With PBEsol+SOC, we obtain for tetragonal calcium cobalt manganese germanide CaCoMnGe2 (I-4m2) a magnetic moment of 0.5 Bohr magnetons per atom.

Calculations on L21 Co2FeSi (under uniaxial strain of -2.4% in the [001] direction) with r²SCAN+SOC yield a magnetic moment of 1.5 Bohr magnetons per atom. Measurements on unstrained Co2FeSi (L2_1, Fm-3m) find a saturation moment per atom of 1.5 μB (5 K, bulk, prepared at 1000 C).

Calculations on triclinic indium iron chloride InFeCl6 (P-1) with r²SCAN+rVV10 yield a magnetic moment of 0.0 Bohr magnetons per atom.

With N12, we obtain for tetragonal Sc-Ti-In compound Sc2TiIn3 (P4/mmm) a magnetic moment of 0.0 Bohr magnetons per atom.

With WC, we obtain for orthorhombic Fe-Ga compound Fe5Ga (Cmmm) (+1.6% biaxial strain parallel to (001), zero out-of-plane strain) a magnetic moment of 1.9 Bohr magnetons per atom.

Calculations on MnCoNiAl (F-43m) with HISS yield a magnetic moment of 1.3 Bohr magnetons per atom. In experiments on MnCoNiAl (alloy, Pm-3m), the saturation moment per atom is 1.17 μB (0 K, VSM at 1.5 T).

Calculations on orthorhombic Ni-Fe compound NiFe3 (Pmmm) with DFT-r2SCAN yield a magnetic moment of 2.3 Bohr magnetons per atom.

Calculations on rhombohedral manganese zirconium oxide MnZrO3 (R-3) with DD-RSH-CAM yield a magnetic moment of 0.0 Bohr magnetons per atom.

With AM05, we obtain for LiFeBr4 (I-4) a magnetic moment of 0.8 Bohr magnetons per atom.

With DFT-PBEsol, we obtain for tetragonal copper cobalt tin selenide (I-42m) a magnetic moment of 0.0 Bohr magnetons per atom.

With WC, we obtain for gamma′-Ni3Al (Pm-3m) a magnetic moment of 0.1 Bohr magnetons per atom. As measured, it has a saturation moment per atom of 0.0575 μB (L12).

Calculations on gamma′-tetracobalt nitride (+0.8% isotropic strain within the (001) plane) with DFT (LDA) yield a magnetic moment of 1.2 Bohr magnetons per atom.

With DFT-r2SCAN, we obtain for monoclinic strontium manganese oxide Sr2MnO3 (C2/m) a magnetic moment of 0.6 Bohr magnetons per atom.

With DFT (LDA), we obtain for MnFe2Si (Fm-3m) a magnetic moment of 0.8 Bohr magnetons per atom. As measured, it has a saturation moment per atom of 0.44 μB (L2_1).

Calculations on rhombohedral lanthanum ferrite (-1.2% isotropic strain within the (0001) plane) with r²SCAN+rVV10 yield a magnetic moment of 0.9 Bohr magnetons per atom. When unstrained LaFeO3 (orthorhombic perovskite, Pnma) is measured, the saturation moment per atom is 0.0088 μB (single crystal, in a saturating field, weak ferromagnetic moment of canted antiferromagnet).

With DFT-r2SCAN, we obtain for monoclinic Mn-Fe-Pd-Pt compound Mn2Fe2PdPt (P2/m) (remark: not the ground state) a magnetic moment of 2.4 Bohr magnetons per atom.

With r²SCAN+D3(BJ)-ATM, we obtain for V3S5Se (P3m1) a magnetic moment of 0.3 Bohr magnetons per atom.

With LDA+U, we obtain for monoclinic H4FeO2Br2 (C2/m) a magnetic moment of 0.4 Bohr magnetons per atom.

With r²SCAN+SOC, we obtain for tetragonal vanadium nickel silicide VNi2Si2 (I4/mmm) a magnetic moment of 0.2 Bohr magnetons per atom.

Calculations on cubic Nb-Co-Ni-Al compound NbCoNiAl (F-43m) (under uniaxial strain of +1% in the [111] direction) with DFT-PBEsol yield a magnetic moment of 0.2 Bohr magnetons per atom.

With HISS, we obtain for trigonal V3MoS5Se3 (P3m1) (in the W3MoS5Se3 lattice) a magnetic moment of 0.2 Bohr magnetons per atom.

With rVV10, we obtain for rhombohedral chromium silicon telluride (R-3) (under uniaxial strain of +1.6% in the [1-100] direction) a magnetic moment of 0.6 Bohr magnetons per atom. As measured, unstrained CrSiTe3 (R-3) has a saturation moment per atom of 0.56 μB (single crystal, 2 K, vibrating sample magnetometry).

Calculations on inverse Heusler Mn2RuSn (F-43m) with optB86b-vdW+SOC yield a magnetic moment of 1.8 Bohr magnetons per atom.

Calculations on rhombohedral Gd-Pb compound GdPb3 (R-3m) with PBEsol+U yield a magnetic moment of 1.8 Bohr magnetons per atom.

Calculations on orthorhombic Co-Ga-Sn compound Co4GaSn3 (Pmmm) with DFT (LDA) yield a magnetic moment of 0.4 Bohr magnetons per atom.

Calculations on L12 TiCo3 (Pm-3m) (-1.2% isotropic strain within the (111) plane) with DFT-r2SCAN (remark: doubtful) yield a magnetic moment of 0.7 Bohr magnetons per atom.

With HSE12, we obtain for orthorhombic Ru-Co-Al compound RuCoAl (Cmcm) a magnetic moment of 0.9 Bohr magnetons per atom.

Calculations on rhombohedral sodium ruthenium fluoride NaRuF6 (R-3) (+0.5% isotropic strain within the (0001) plane) with DFT-PBEsol (remark: doubtful: it relaxed to a cell whose proportions differ from the given one's by over 8%) yield a magnetic moment of 0.4 Bohr magnetons per atom.

Calculations on LaBiFeAlO6 (R3) with DFT-r2SCAN (remark: not the ground state) yield a magnetic moment of 0.5 Bohr magnetons per atom.

Calculations on PtNO2F6 (Cmmm) (at 4.5 GPa) with rVV10 yield a magnetic moment of 0.1 Bohr magnetons per atom.

With DFT-PBEsol, we obtain for tetragonal gadolinium niobate (I41/amd) a magnetic moment of 1.2 Bohr magnetons per atom.

With DFT-HSE06, we obtain for tetragonal Dy2AsO2 (I4/mmm) (in the Sc2AsO2 lattice) a magnetic moment of 2.0 Bohr magnetons per atom.